[r2SCAN0] YTaO4 in Cmmm: computed energy gap = 5.4 eV [experiment: YTaO4 (phase not stated): optical gap = 5.2 eV (luminescence excitation spectrum)]
[GGA-PBEsol] CdZn2As2 in P-42m: computed energy gap = 0.0 eV
[GGA-PBE] monoclinic InSc5N6 in P2/m, -2% strain applied along the [010] axis: computed energy gap = 0.5 eV
[LDA+U] tetragonal ZnSnCuO3 in P4mm: computed energy gap = 0.0 eV
[GGA-PBE] Sn3ZnO4, sheet: computed energy gap = 2.6 eV
[HSE06@PBE] monoclinic ordered Sn0.1Si0.4Ge0.5 in Cm: computed energy gap = 0.8 eV
[HSE06@PBE] orthorhombic ordered Si0.5Ge0.5 in Pmma, ε_biax = +0.5% in the (001) plane: computed energy gap = 0.9 eV [experiment: Si0.5Ge0.5 (alloy, amorphous): optical gap = 1.43 eV (film, hydrogenated a-Si,Ge:H, about 50 at.% Ge, magnetron sputtered, Tauc plot)]
[PBE+D3(BJ)] trigonal GaIn3Se3S in P3m1, +2.4% strain applied along the [11-20] axis: computed energy gap = 0.2 eV
[PBEsol+D3(BJ)] cubic SnRbCsI6 in F-43m, +1.5% strain applied along the [111] axis: computed energy gap = 0.0 eV
[GW (G0W0 from PBE)] tetragonal ScMgKN2 in P-4m2, +0.8% strain applied along the [001] axis: computed energy gap = 2.6 eV
[r2SCANh] cubic ZnSO4 in F-43m: computed energy gap = 5.9 eV
[GGA-PBEsol] monoclinic In3As2Sb in Cm, Cm site ordering, fraction of unlike pairs = 50%: computed energy gap = 0.0 eV
[GGA-PBE] tetragonal ordered W0.75Mo0.25O3 in P4, -1% strain applied along the [001] axis: computed energy gap = 0.7 eV
[GGA-PBE] Sr2ZrSnO6 in Fm-3m: computed energy gap = 4.2 eV
[LAK] wurtzite SiC: computed energy gap = 3.2 eV [experiment: band gap = 3.3 eV (2H, indirect)]
[GGA-PBEsol] cubic perovskite ScLaO3 in Pm-3m: computed energy gap = 2.8 eV [experiment: ScLaO3 (Pnma): band gap = 6.0 eV (onset of optical conductivity)]
[r²SCAN] corundum-type V2O3 in R-3c, opposite spins on successive (10-10) layers: computed energy gap = 0.0 eV [experiment: V2O3 (phase not stated): band gap = 0.6 eV (approximate, insulating phase below about 150 K)]
[HSE06@PBE] orthorhombic AlBN2 in Amm2: computed energy gap = 3.7 eV
[GGA-PBEsol] Cd3S2Se in C2/m, -2.4% biaxial strain in the (001) plane (remark: doubtful: the gap is so narrow that the bands may be crossed or inverted): computed energy gap = 0.0 eV
[LDA] tetragonal ZrO2, +2% strain applied along the [110] axis: computed energy gap = 3.8 eV [experiment: unstrained ZrO2 (tetragonal, P42/nmc): band gap = 5.8 eV]
[WC] Cu2CN2 in I4/mmm, -1.5% biaxial strain in the (100) plane: computed energy gap = 0.3 eV
[LDA] tetragonal MoHfSe4 in P4/mmm: computed energy gap = 0.0 eV
[HSE06@PBE] HfSnO4 in P-4m2, at 3 GPa: computed energy gap = 3.2 eV
[HSE06@PBE] monoclinic AlGa2PAs2 in Pm, ε_biax = -1% in the (001) plane: computed energy gap = 1.8 eV